compound; theory; result; experimental value
barringerite (diiron phosphide); PBE+D3; volume per atom 10.8 Å³/atom; volume 11.46 Å³/atom (diffraction)
rocksalt potassium bromide; DFT (LDA); "ω_max(Γ) with LO-TO splitting 172 cm⁻¹; longitudinal optical phonon frequency at the Γ point 172 cm⁻¹"; zone-centre LO phonon 166 cm⁻¹